First-principles data

## B1 LaTe
DFT (r2SCAN) results
remark: without LO-TO splitting
highest zone-center phonon: 152 cm-1

## TiVO$_{4}$ (P2$_{1}$/c, monoclinic)
PBE+U results
formation energy: -2.94 eV/atom

## Co2PtSi6 (Immm), on the lattice of Co2NiSi6
RPBE results
theoretical band gap: 0.00 eV

## AuAg$_{3}$In (R3m, rhombohedral), ε$_{biax}$ = +1.5% in the (0001) plane
DFT (r2SCAN) results
lattice constant a: 3.068 Å
lattice constant c: 34.73 Å
density: 11.18 g/cm³
mean distance to the nearest neighbour: 2.888 Å
shortest distance from Ag to its first shell of neighbours: 2.861 Å
longest distance from Ag to its first shell of neighbours: 3.068 Å

## rock salt CdSe
DFT (PBEsol) results
mean Fermi velocity: 4.454 10⁵ m/s
shear modulus (Hill average): 30.55 GPa
Young's modulus (Hill average): 80.31 GPa
elastic constant C11: 125.8 GPa
elastic constant C12: 45.26 GPa
elastic constant C44: 25.36 GPa
experimental value: CdSe (P63mc): shear modulus = 15.3 GPa, Young's modulus = 50 GPa

## InAl$_{2}$P$_{3}$ (P3m1, trigonal), at 4 gigapascals
PBE+D3(BJ) results
volume: 20.9 Å³/atom

## Ga$_{2}$SeS, free-standing 2D crystal
DFT-LDA results
remark: doubtful
electron effective mass: 0.44 m_e

## TaN (P63/mmc), -4.5% biaxial strain in the (0001) plane
DFT (PBEsol) results
remark: without LO-TO splitting
highest zone-center phonon: 649 cm-1

## TiTaAl$_{6}$ (P4/mmm, tetragonal)
DFT-LDA results
density of states within about 0.2 eV of the Fermi level: 0.280 states/eV per atom

## Sr$_{2}$MgReO$_{6}$ (Fm$\bar{3}$m, cubic)
DFT (r2SCAN) results
density of states within about 0.2 eV of the Fermi level: 0.337 states/eV per atom
spin polarisation near the Fermi level: 99.61 %
largest spin moment on one atom: 0.475 μB

## ReMn$_{2}$Si (Fm$\bar{3}$m, cubic)
DFT (PBEsol) results
remark: doubtful
density of states within about 0.2 eV of the Fermi level: 0.646 states/eV per atom

## BN (F$\bar{4}$3m, cubic)
DFT-LDA results
remark: without LO-TO splitting
highest zone-center phonon: 1068 cm-1
experimental value: highest zone-centre phonon = 1055 cm⁻¹ (zinc blende, UV Raman)

## GaAl2BN4 (Pmm2)
r²SCAN+D3(BJ) results
hole mass (harmonic mean over directions): 1.797 m_e

## Hf2ZrC2N (P3m1)
DFT (PBE) results
formation energy: -1.30 eV/atom

## high quartz (SiO$_{2}$)
GLLB-SC results
theoretical band gap: 9.70 eV
experimental value: SiO2 (phase not stated): band gap = 9.0 eV (300 K)

## HfPtSe$_{2}$Te$_{2}$ (P2/m, monoclinic)
DFT (r2SCAN) results
volume: 27.0 Å³/atom

## Ti2CSi (R-3m), at 2 GPa
PBE+rVV10L results
density of states within about 0.2 eV of the Fermi level: 0.455 states/eV per atom

## Ce$_{2}$Cl$_{3}$Br$_{3}$ (Pm, monoclinic), -1.2% strain applied along the [010] axis
PET-OMat-S (machine-learned potential) results
volume: 29.3 Å³/atom

## wurtzite GaN (P6$_{3}$mc, hexagonal)
GW (G0W0@PBE) results
theoretical band gap: 2.62 eV
experimental value: band gap = 3.5 eV (wurtzite, 300 K)

## Cu$_{2}$AlGaO$_{4}$ (P$\bar{3}$m1, trigonal), ε$_{biax}$ = -3% in the (0001) plane
DFT (PBE) results
energy relative to the unstrained cell: 21.09 meV/atom

## Si2CGe (P-6m2), at 4 GPa
DFT-LDA results
volume: 14.2 Å³/atom

## HfZr$_{3}$O$_{8}$ (P$\bar{4}$m2, tetragonal), -3% strain applied along the [001] axis
GW (G0W0@PBE) results
theoretical band gap: 5.33 eV

## Cs2TiCl6 (Fm-3m), at 1.5 GPa
DFT (PBEsol) results
lowest optical phonon at the zone centre (negative if imaginary): 59.55 cm⁻¹

## Li$_{2}$ClI (R$\bar{3}$m, rhombohedral)
DFT (PBE) results
theoretical band gap: 3.39 eV